DFT results

1. SrCaTi2O6 (I-42m), (100) surface, 10.9 Å film: PBE electron affinity 3.57 eV
2. Ag2TaNbO6 (R-3), (11-20) surface, 5.5 Å film: LDA electron affinity 3.73 eV
3. wurtzite ZnSe(11-20) surface, 6.0 Å film: WC electron affinity 3.55 eV; vs measured: ZnSe (F-43m): electron affinity 4.09 eV (300 K)
4. GaIn2Se2S, ultrathin sheet: HSE06@PBE electron affinity 3.90 eV
5. orthorhombic InCl(001) surface (Cmcm), 6.7 Å film: r2SCAN electron affinity 3.08 eV
6. tetragonal Y2Si3N4O3(100) surface (P-42_1m), 7.6 Å film: LAK electron affinity 2.70 eV
7. sphalerite (ZnS), (110) face, 3.9 Å film: LDA electron affinity 3.70 eV; vs measured: electron affinity 3.8 eV ((110) face, photoemission ionisation energy minus band gap)
8. trigonal GaInS2 (P-3m1), ultrathin sheet, 3 layers: r²SCAN+D3(BJ) (remark: doubtful) electron affinity 4.23 eV
9. MoSe2, Fe substituting for Mo in a sheet, 25% Fe: PBEsol electron affinity 4.56 eV
10. trigonal CaH2O2 (P-3m1), ultrathin sheet, 2 layers: PBEsol+D3(BJ) electron affinity 1.01 eV
11. Sb2Se3, sheet: LDA electron affinity 4.51 eV
12. Ge-I(111) surface, 10.0 Å film, hydrogen-capped: PBEsol electron affinity 4.23 eV
13. monoclinic Ge4Si(100) surface (C2/m), 5.8 Å film, hydrogen-capped: HSE06@PBE electron affinity 3.05 eV
14. 1T-SnS2, ultrathin sheet, 2 layers: r²SCAN+rVV10 electron affinity 5.18 eV; vs measured: SnS2 (P-3m1): electron affinity 4.16 eV (single crystal, 300 K, slight surface contamination, possible band bending, XPS and IPES)
15. beta-Ge3N4 (P63/m), (0001) surface, 7.7 Å film: PBE+D3 electron affinity 5.26 eV
16. cubic KBH4(001) surface (F-43m), 10.0 Å film: PBE electron affinity 0.91 eV